First-principles data

HgInPSe (space group Pmn21, no. 31) / r²SCAN / atomic volume 27.3 Å³/atom
ZrTi2Ga5 intermetallic (space group I4/mmm, no. 139), (116) face / r²SCAN / surface energy σ 1.50 J m-2
Zr4Ru2In5 intermetallic (space group P2/m, no. 10), (100) face / r²SCAN (remark: on (100), next to In and Zr) / r2SCAN energy of H2 fragments coadsorbed on neighboring sites -0.36 eV
PbTe2 (space group I4/mcm), (213) surface / r2SCAN+rVV10 / workfunction 4.90 eV
La2MnSb4 (lanthanum manganese antimonide) (space group P-4m2, no. 115) / r²SCAN / shear modulus 28 GPa / Young's modulus E 72 GPa
NaMgAs (sodium magnesium arsenide) (space group P4/nmm, no. 129), start: r²SCAN / G0W0@r2SCAN / lowest direct QP gap from one-shot GW starting from r2SCAN 2.33 eV / direct QP gap minus fundamental QP gap (G_0W_0 from r2SCAN) 0.00 eV
Ti3Pd4 intermetallic (space group I4/mmm, no. 139) / r²SCAN / atomic volume 15.6 Å³/atom
Zr3RuO (zirconium ruthenium oxide) (space group Cmcm, no. 63), Cl_i / r²SCAN / M_tot(host cell + one Cl atom) − M_tot(host cell) 0.00 Bohr magnetons
Pt3Sn2Sb (platinum tin antimonide) (space group Cmcm, no. 63) / r²SCAN / bulk elastic modulus 143 GPa
Pb3TiO5 (lead titanium oxide) (space group P21, no. 4) / DD-r2SCANH with spin-orbit coupling / calculated E_gap 3.92 eV
NiGeO3 (space group R-3, no. 148) / r2SCAN+U+rVV10 / atomic volume 9.6 Å³/atom
HfNi3 intermetallic (space group R-3m, no. 166) / r2SCAN+rVV10 / formation energy from the elements -0.51 eV atom⁻¹ [experimental value: HfNi3 (P63/mmc): formation enthalpy = -200 kJ/mol]
CdInSbTe (space group R3m, no. 160) / r²SCAN / formation energy from the elements -0.39 eV atom⁻¹
SmInS3 (samarium indium sulfide) (space group Pmc21, no. 26) / r2SCAN+rVV10 / bulk elastic modulus 77 GPa
Ga15NbSe40 (gallium niobium selenide) (space group P1, no. 1) / HISS / calculated E_g (HISS) 2.16 eV
C6H14O4N4S (space group C2/c, no. 15) / r2SCAN+rVV10 / magnetization M 0.00 Bohr magnetons per atom
BaCu2SnS4 (space group P3121) / a calculation of effective masses (r2SCAN on HSE06's structure, without spin-orbit coupling) / energy separation between the CBM and the opposite-spin conduction band edge 0.00 eV / CB to CB+1 separation ΔE at the CBM k-point 0.96 eV / minimum energy spacing between the highest and second-highest valence bands near the band edge 0.00 eV / m_h* along the lightest direction 0.89 m₀ / maximum eigenvalue of the hole effective-mass tensor 5.93 m₀ / abs(E_v↑ − E_v↓) 0.00 eV
Mg2SnO4 (magnesium tin oxide) (space group P4122, no. 91) / HSE06 / calculated E_gap 4.75 eV
Sr2Fe2O5 (strontium iron oxide) (space group Fmmm, no. 69) / r2SCAN+U / formation energy from the elements -2.39 eV atom⁻¹ [experimental value: Sr2Fe2O5 (Ima2): formation enthalpy = -2.455 eV/atom (298 K)]
Hf2Cu2In intermetallic (space group P42/mnm, no. 136), (211) face / r²SCAN / surface energy σ 1.95 J m-2
Zr2TiN3 (zirconium titanium nitride) (space group Immm, no. 71), (010) face / r2SCAN+rVV10 / workfunction 2.40 eV
CuMg2InS4 (copper magnesium indium sulfide) (space group Pmn21, no. 31) / r2SCAN+rVV10 / formation energy from the elements -1.12 eV atom⁻¹
Hg2BeTe3 (mercury beryllium telluride) (space group Cc, no. 9) / G0W0 with spin-orbit coupling / calculated E_gap 1.01 eV
Ni9InSb2 (nickel indium antimonide) (space group P4/mmm, no. 123) / r²SCAN / magnetization M 0.00 Bohr magnetons per atom
BaRh2Ge2 (space group I4/mmm) / r²SCAN / ρ 7.58 g/cm³ / energy relative to competing phases -102 meV per atom / cohesive energy per atom 4.96 eV atom⁻¹ / density of states at the Fermi level 0.22 per eV per atom
MgMoO4 (magnesium molybdenum oxide) (space group P-1, no. 2) / HSE06 / atomic volume 10.9 Å³/atom [experimental value: MgMoO4 (C2/m): volume = 13.23 Å³/atom (293 K, diffraction)]
TiAl4C4 (titanium aluminum carbide) (space group P-3m1, no. 164) / r²SCAN / formation energy from the elements -0.34 eV atom⁻¹
CuInSiS4(100) (space group I-4, no. 82) / r²SCAN / surface energy σ 0.47 J m-2
wurtzite-stannite Cu2ZnSiSe4 / the study of doping limits (r2SCAN+rVV10, against HSE06's band edges) / depth of the n-type pinning level below the bottom of the conduction band 1.101 eV / VBM-referenced Fermi energy at the hole-doping limit 0.01 eV
CaVO2 (calcium vanadium oxide) (space group R-3m, no. 166), (10-14) face / r²SCAN / adsorption energy of atomic hydrogen on a surface anion 1.44 eV
Ni3Cu (space group I4/mmm), interstitial C / r²SCAN / binding energy of a single interstitial C atom -0.88 eV / relaxation volume Ω_rel of an interstitial carbon atom 7.5 Å3 / M_tot(host cell + one C atom) − M_tot(host cell) -2.29 Bohr magnetons
Hf9Mo4Ge (space group P63/mmc) / r²SCAN / calculated E_gap 0.00 eV